DFT results

| Compound | Space group | System | Theory | Volume [Å³ per atom] | expt. |
|---|---|---|---|---|---|
| CrO$_{6}$W | Amm2, orthorhombic | - | r2SCAN+rVV10 | 13.4 | - |
| NiTi$_{3}$ | R$\bar{3}$m, rhombohedral | - | EAM (force field) | 16.2 | - |
| BrINi | R3m, rhombohedral | +1.5% biaxial strain in the (0001) plane | rev-vdW-DF2 | 26.0 | - |
| MoReTe$_{4}$ | P$\bar{6}$m2, hexagonal | at 3 GPa | PBE+D3(BJ) | 22.4 | - |
| CuW | R$\bar{3}$m, rhombohedral | -2.25% biaxial strain in the (0001) plane | DFT (PBEsol) | 13.5 | - |
| Hf$_{4}$MnSb | P4/mcc, tetragonal | - | DFT (PBE) | 21.0 | - |
| 6H-CSi | P6$_{3}$mc, hexagonal | +2% biaxial strain in the (0001) plane | PET-OMat-S+D3(BJ) (machine-learned potential) | 10.6 | unstrained CSi (6-layer polytype, P63mc): volume = 10.36 Å³/atom (diffraction) |
| Al$_{2}$N$_{4}$NbO$_{2}$Ta | P1, triclinic | +1% biaxial strain in the (001) plane | SevenNet-l3i5+D3(BJ) (machine-learned potential) | 16.6 | - |
| GePbSn$_{2}$ | P3m1, trigonal | - | WC | 32.9 | - |
| O$_{2}$Si | P2$_{1}$3, cubic | - | CHGNet 0.3.0 (machine-learned potential) | 15.8 | volume = 15.29 Å³/atom (diffraction) |
| Hf$_{3}$O$_{8}$Zr | I$\bar{4}$2m, tetragonal | - | SevenNet-l3i5 (machine-learned potential) | 11.4 | - |
| S$_{6}$SnTaTi | P3m1, trigonal | - | r2SCAN+D3(BJ) | 20.4 | - |
| Nb$_{2}$Ru$_{9}$Ta | Cmmm, orthorhombic | -0.8% biaxial strain in the (100) plane | PET-OMat-S (machine-learned potential) | 14.7 | - |
| antifluorite Cl$_{6}$K$_{2}$Sn | - | - | DFT (PBE) | 29.8 | volume = 27.64 Å³/atom (diffraction) |
| BaO$_{2}$ | Pnma, orthorhombic | at 3 GPa | r2SCAN meta-GGA | 16.0 | BaO2 (I4/mmm) at ambient pressure: volume = 16.33 Å³/atom (diffraction) |
| HfSSe | P2/m, monoclinic | +1% uniaxial strain along [001] | PET-OMat-S+D3(BJ) (machine-learned potential) | 23.1 | - |
| GaIn$_{2}$P$_{3}$ | Imm2, orthorhombic | -1.6% uniaxial strain along [001] | PET-OMat-S (machine-learned potential) | 24.3 | - |
| HfO$_{4}$V | Cmmm, orthorhombic | - | DFT (PBEsol) | 11.0 | - |
| O$_{5}$Ta$_{2}$ | Pmm2, orthorhombic | -0.5% uniaxial strain along [001] | r2SCAN meta-GGA | 12.4 | unstrained O5Ta2 (Pmmm): volume = 12.73 Å³/atom (diffraction) |
| F$_{2}$H$_{2}$LiLu | R3m, rhombohedral | at 8 GPa | AM05 | 10.4 | - |
| Co$_{2}$NiSi$_{6}$ | Immm, orthorhombic | - | GFN1-xTB (tight binding) | 14.0 | - |
| BaO$_{6}$Sc$_{2}$Ti | R32, rhombohedral | - | rigid-ion Morse (force field) | 13.2 | - |
| ScAlN2 | P4/mmm | - | DFT (PBE) | 10.2 | - |
| open-framework Si (Si24) | - | - | spline MEAM (force field) | 21.0 | Si (Fd-3m): volume = 20.02 Å³/atom (298 K, diffraction) |